Simulation summary

## MnFe2 (space group C2/m, No. 12), under uniaxial strain of +2.4% in the [001] direction
GGA-PBE results
calculated band gap: 0.0 eV

## tetragonal BaTiO3 (space group P4mm, No. 99), under uniaxial strain of +1% in the [001] direction
HSE results
calculated band gap: 3.3 eV
lab value: unstrained BaTiO3 (P4mm): band gap 3.2 eV

## Hf3Ru3As2P (space group P-6, No. 174), under biaxial strain of +3% in the (11-20) plane
GGA-PBE results
calculated band gap: 0.0 eV

## WNbO4 (space group Cmmm, No. 65)
DFT-LDA results
calculated band gap: 0.0 eV

## Pb2SnHfO6 (space group P4mm)
SCAN results
calculated band gap: 2.8 eV

## Mn2Ni (space group I4/mmm)
r²SCAN results
remark: not the ground state
calculated band gap: 0.0 eV

## InAlPSb (space group Pmm2), -2% uniaxial strain along [001]
GW (G₀W₀@LDA) results
calculated band gap: 0.6 eV

## Li2MgMnPd4 (space group R-3m, No. 166)
SCAN results
calculated band gap: 0.0 eV

## TiSiO4 (space group Pmn21)
HSE results
calculated band gap: 3.2 eV

## ordered Mg0.25Cd0.75O (space group P-43m, No. 215)
GGA-PBE results
calculated band gap: 0.4 eV

## h-BN (space group P63/mmc)
GW (G₀W₀@PBE) results
calculated band gap: 4.9 eV
lab value: band gap 6.08 eV (hexagonal layered, two-photon excitation spectroscopy)

## AuAg3 (space group Cmmm, No. 65), under uniaxial strain of +3% in the [001] direction, other dimensions fixed
rSCAN results
calculated band gap: 0.0 eV

## AgInBi2O7 (space group I-4m2, No. 119), under 2.5 GPa
HSE results
calculated band gap: 0.0 eV

## ordered PbHf0.5Ti0.5O3 (space group R3m, No. 160)
r²SCAN results
calculated band gap: 2.9 eV

## WTe2, sheet
GGA-PBEsol results
calculated band gap: 1.2 eV

## Li6NbAsO8 (space group P2, No. 3)
GLLB-SC results
calculated band gap: 5.6 eV

## TaNb5N6 (space group P-6m2, No. 187)
LAK results
calculated band gap: 0.0 eV

## Ru2Pt (space group C2/m, No. 12), sheared by +2.25% between the [001] and [010] axes
r²SCAN results
calculated band gap: 0.0 eV

## HfSiC2 (space group P3m1, No. 156)
GGA-PBEsol results
calculated band gap: 1.2 eV

## ordered Rb0.5K0.5NbO3 (space group Amm2, No. 38)
GGA-PBEsol results
calculated band gap: 1.5 eV

## cubic perovskite PbTiO3
r²SCAN results
calculated band gap: 1.9 eV

## Pt2GeSi (space group Pmc21), -3% biaxial strain in the (001) plane
PW91 results
calculated band gap: 0.0 eV

## ordered In0.5Ga0.5CuO2 (space group P-3m1, No. 164)
HSEsol results
calculated band gap: 1.8 eV

## TaO2H (space group P4/mmm, No. 123)
GW (G₀W₀@PBE) results
calculated band gap: 2.5 eV

## Li2AgF6 (space group P-421m, No. 113)
GGA-PBEsol results
calculated band gap: 0.0 eV

## LaYGeI2, sheet
MS2 results
calculated band gap: 0.3 eV

## WV2 (space group Fd-3m, No. 227)
r²SCAN results
calculated band gap: 0.0 eV

## MnAs2O6 (space group P-31m, No. 162)
GGA-PBE results
remark: doubtful
calculated band gap: 0.5 eV

## PtNi3Ge2Si2 (space group Pm, No. 6), under biaxial strain of +3.6% in the (100) plane
DFT-LDA results
calculated band gap: 0.0 eV

## Ti2VS4Se2 (space group P3m1), -2% biaxial strain in the (0001) plane
PBE+D3(BJ) results
calculated band gap: 0.0 eV

## In2AlP2Sb (space group Imm2)
AM05 results
calculated band gap: 0.4 eV

## ScAlN2 (space group P4/mmm), +0.8% biaxial strain in the (110) plane
WC results
calculated band gap: 0.6 eV